First-principles data

| crystal | space group | system | functional | remark | result | experiment |
|---|---|---|---|---|---|---|
| MgIr2Zn6 | R-3m | - | HSE06 | doubtful: it includes the strain energy of another functional's geometry | formation energy per atom -0.23 eV per atom | - |
| monoclinic SbGaS2Te | Cc | (010) face, 13.9 Å film | r2SCAN | doubtful: it includes the strain energy of another functional's geometry | surface energy σ 0.11 J m⁻² | - |
| monoclinic Ga6Al2N5P3 | Cm | neutral Ga interstitial, 32-atom cell, from the pure elements | r²SCAN+D4 | doubtful: it includes the strain energy of another functional's geometry | formation enthalpy 4.50 eV | - |
| tetragonal LaNi2Si2 | P4/nmm | neutral Si-on-Ni antisite (4-fold site), 30-atom cell, from the pure elements | MACE-MPA-0 (machine-learned potential) | - | formation enthalpy 0.52 eV | - |
| monoclinic SrV3O8 | C2/m | (100) face, 12.9 Å film | r²SCAN+rVV10 | - | magnetization M 0.08 μB per atom | - |
| orthorhombic ordered Mo0.5W0.5Si3C4 | Amm2 | - | PBEsol | - | calculated E_gap 0.00 eV | - |
| tetragonal LuCuAs2 | P4/nmm | (100) face, 3.8 Å film | PBEsol | doubtful | mean density of states in a window of roughly ±0.2 eV centred on EF 0.212 states/eV per atom | - |
| tetragonal RhAg8 | I4/mmm | - | LDA (VWN) | - | mean density of states in a window of roughly ±0.2 eV centred on EF 0.406 states/eV per atom | - |
| orthorhombic SiP2 | Pnma | - | DD-RSH-CAM | - | calculated largest energy gap near the Fermi level 1.977 eV; calculated E_gap (HOMO-LUMO) 1.977 eV | optical gap = 2.06 eV (5.5 K, A-exciton photoluminescence) |
| rhombohedral ordered SrMg0.5Zn0.5 | R3m | Sn substituting for Mg, 1 in 7 | rVV10 | doubtful: it includes the strain energy of another functional's geometry | ΔE_sub -1.11 eV | - |
| triclinic Cs2AgNbS4 | P-1 | Pb substituting for Ag, 1 in 4 | MS0 | - | net spin magnetic moment per cell 1.001 μ_B; largest atomic spin magnetic moment 0.258 μ_B | - |
| tetragonal ScHfIr2 | I4/mmm | - | r2SCAN | - | formation energy per atom -1.07 eV per atom | - |
| rhombohedral Rh4Co | R-3m | (10-11) face, 9.2 Å film | r2SCAN | - | mean density of states in a window of roughly ±0.2 eV centred on EF 1.327 states/eV per atom; spin polarization near EF -14.50 %; largest atomic spin magnetic moment 2.211 μ_B | - |
| hexagonal Ti10Ga3As3 | P-62m | neutral Ti interstitial, 48-atom cell, from the pure elements | LDA | doubtful: it includes the strain energy of another functional's geometry | formation enthalpy 1.53 eV | - |
| cubic V6WGe | Pm-3 | Mn substituting for W, 1 in 4 | r2SCAN | - | ΔE_sub -0.18 eV | - |
| Ti2RhSi2 | P4/mbm | As substituting for Si, 1 in 12 | PBEsol | - | mean density of states in a window of roughly ±0.4 eV centred on EF 0.568 states/eV per atom | - |